First-principles data

compound  space group  case  measured  theory  remark  highest phonon wavenumber at q = 0 (without LO–TO splitting) [cm-1]
tetragonal Ti2Pt2GaSb  I-42d  -  -  PBEsol  without LO-TO splitting  285
rhombohedral Pb3Ge2S3Se2  R3m  -  -  PET-MAD-S 1.6 (machine-learned potential)  without LO-TO splitting  253
tetragonal ordered Ag2AuTa0.5Nb0.5S4  P-4m2  -3% biaxial strain in the (001) plane  -  PBEsol  without LO-TO splitting  385
15R-zinc sulfide  -  -  ZnS (F-43m): highest zone-centre phonon 277 cm⁻¹ (Raman scattering at room temperature)  PBEsol  without LO-TO splitting  339
ScCuTe2  P-421m  -  -  GAM  without LO-TO splitting  192
Ta2V4C3N3  P3m1  -  -  PBEsol  without LO-TO splitting  747
NaLiBe2Sb2  P-3m1  +2.4% uniaxial strain along [11-20]  -  r²SCAN  without LO-TO splitting  494
Mo2SnN  R3m  -  -  PBEsol  without LO-TO splitting  464
orthorhombic V2Al  Cmcm  +3% biaxial strain in the (010) plane, other dimensions held  -  PBEsol  without LO-TO splitting  356
monoclinic ordered MgScMo0.5W0.5O4  C2/m  at 15 GPa  -  r²SCAN  not the ground state; without LO-TO splitting  732
monoclinic ordered K1.5Rb0.5InSb  Pm  -  -  MACE-MPA-0 (machine-learned potential)  without LO-TO splitting  137
monoclinic Sn2S5  C2/m  -  -  r²SCAN  without LO-TO splitting  456
tetragonal ordered Sn0.25Si0.75O2  P-4  -  -  rigid-ion Morse (force field)  doubtful; without LO-TO splitting  1081
hexagonal AgGeSb  P6_3mc  -  -  PBEsol  without LO-TO splitting  150
tetragonal TiZrSb  I4mm  -  -  MACE-MPA-0 (machine-learned potential)  without LO-TO splitting  190
hexagonal IrAl2  P-62m  -  -  PBEsol  without LO-TO splitting  436
rhombohedral LiScAlBiO6  R3  -1.5% uniaxial strain along [1-100]  -  r²SCAN  without LO-TO splitting  691
rhombohedral In2GeO  R-3m  -  -  MACE-MPA-0 (machine-learned potential)  without LO-TO splitting  483
Ca2Ga4SO7  R3m  -  -  PBEsol  without LO-TO splitting  667
Cd5STe4  I-4  -  -  HSE06  without LO-TO splitting  250
C15 NbCo2  -  +3% uniaxial strain along [111]  -  r²SCAN  without LO-TO splitting  354
AlB2-type zirconium diboride  -  -1% biaxial strain in the (10-10) plane  -  PBEsol  without LO-TO splitting  815
SnGe5N8  F-43m  +1.6% biaxial strain in the (001) plane  -  PBEsol  without LO-TO splitting  859
cubic ordered Hf0.5Zr0.5Co2  F-43m  -  -  MACE-MPA-0 (machine-learned potential)  without LO-TO splitting  291